DFT results

cadmium mercury telluride (CdHgTe₂) (space group P2₁/c, no. 14), neutral vacant Cd site (VCd), 32-atom host supercell | HSE06+D3(BJ) | calculated widest gap in the density of states around E_F: 1.087 eV | calculated gap between the highest occupied and lowest unoccupied levels: 1.087 eV
MgZn₂SSe₂ (space group Imm2, no. 44) | DD-r²SCANH | calculated widest gap in the density of states around E_F: 3.489 eV | calculated gap between the highest occupied and lowest unoccupied levels: 3.489 eV
RhTeBr, O on the Br site (OBr) in a sheet, site fraction 1/12 | HISS | calculated widest gap in the density of states around E_F: 2.082 eV | calculated gap between the highest occupied and lowest unoccupied levels: 2.082 eV | total spin magnetic moment of the cell: 1 Bohr magnetons | highest spin moment of any atom: 0.695 Bohr magnetons
magnesium heptaboride (MgB₇) (space group Imma, no. 74), Sn on the B site (SnB) (site 5 of 5), site fraction 1/56 | r²SCAN+D3(BJ) | calculated widest gap in the density of states around E_F: 1.102 eV | calculated gap between the highest occupied and lowest unoccupied levels: 0.000 eV; vs experiment: undoped MgB7 (Imma): band gap 1.9 eV (single crystal, UV-vis spectroscopy)